## VMnFe4 [P-6m2]
DFT-PBE results
remark: doubtful
cell volume per atom: 11.9 Å3/atom

## orthorhombic YFeAl [Amm2, No. 38]
DFT-PBE results
net magnetization: 0.00 μB per atom
observed: YFeAl (MgZn2 type, P63/mmc): saturation moment per atom = 0.033 μB

## monoclinic NiTeO3F [P2_1/c, No. 14]
PBE+U results
a: 4.693 Å
b: 5.097 Å
lattice constant c: 12.87 Å
β (conventional cell): 108.1 deg

## tetragonal BaMnSb2 [I4/mmm, No. 139], pressurized to 2 GPa
DFT-HSE06 results
maximum local spin moment: 4.307 μ_B
observed: BaMnSb2 (I4/mmm): ordered moment = 3.95 μB (for Mn, at 4 K, by neutron diffraction, on a single crystal)

## monoclinic Y2Sc2AlN5 [Cm, No. 8]
DFT-PBEsol results
hole conductivity effective mass (directional harmonic mean): 0.553 m₀

## ZrHfSi2 [Pmmn]
DFT (LDA) results
cell volume per atom: 17.1 Å3/atom

## Ca2ZrMnBi4 [P-4m2]
DFT-PBEsol results
ΔH_f: -0.39 eV atom⁻¹

## tetragonal WNi [P4/mmm, No. 123], -0.8% biaxial strain parallel to (001)
LDA+SOC results
computed electronic band gap: 0.00 eV

## tetragonal Pb5STe4 [I4/mmm, No. 139], +3.38% shear, axes [001] and [100]
DFT-PBE results
computed electronic band gap: 0.35 eV

## orthorhombic Fe2CoNi [Cmmm, No. 65]
EAM (force field) results
remark: without LO-TO splitting
top zone-centre optical mode: 297 cm^-1

## monoclinic In2GaAlS6 [Cm, No. 8]
DFT-PBEsol results
cell volume per atom: 21.8 Å3/atom

## trigonal YLiOS [P3m1, No. 156]
DFT (LDA) results
conduction-band effective mass: 0.81 m₀

## Pd6Ge2Si [P-6], +1.5% biaxial strain in the (0001) plane
SCAN results
N(E) within ~0.2 eV of E_F: 0.204 states/eV per atom

## FeCoB2 [I-4m2]
DFT-PBEsol results
cell volume per atom: 7.7 Å3/atom

## GaBNP [P3m1]
DFT-PBEsol results
lowest optical phonon frequency at Γ (imaginary shown as negative): 156.1 cm^-1

## WRu3O8 [C2/m]
DFT-PBEsol results
cell volume per atom: 10.6 Å3/atom

## monoclinic YSc2In3N6 [C2/m, No. 12], uniaxial ε_[010] = +1.6%, ε_⊥ = 0
WC results
remark: doubtful: the gap is so narrow that the bands may be crossed or inverted
computed E_g (direct): 0.253 eV

## trigonal CdSnSb2 [P3m1, No. 156], uniaxial strain ∥ [0001]: +1%
PBE+rVV10L results
cell volume per atom: 35.8 Å3/atom

## orthorhombic NbFeGe [Ima2, No. 46]
DFT-PBE results
cell volume per atom: 14.6 Å3/atom

## β1-Ni3Si, (001) plane strained biaxially by +2%, remaining dimensions unchanged
GFN1-xTB (tight binding) results
energy relative to the unstrained structure: 5.715 meV atom⁻¹
mean in-plane stress σ_∥ (positive = tensile): 2.453 GPa

## MoCrSi2 [P21], -1.6% biaxial strain in the (100) plane
CHGNet 0.3.0 (machine-learned potential) results
cell volume per atom: 13.3 Å3/atom

## triclinic BiSbAs2O10 [P-1, No. 2], +1% biaxial strain parallel to (100)
DFT-PBE results
conduction-band effective mass: 0.70 m₀

## CsCl-type AgF
DFT-PBEsol results
mass per unit volume: 8.154 g/cm3
average nearest-neighbor distance ⟨d_NN⟩: 2.560 Å
a: 2.956 Å
Ag-site bond length averaged over the 8 nearest neighbours: 2.560 Å
observed: AgF (rock salt (B1), Fm-3m): density = 7.076 g/cm³

## trigonal TiSi2TaC4 [P3m1, No. 156], -0.8% biaxial strain parallel to (11-20)
PET-OMAD-S (machine-learned potential) results
energy relative to the unstrained structure: 1.770 meV atom⁻¹
mean in-plane stress σ_∥ (positive = tensile): -3.003 GPa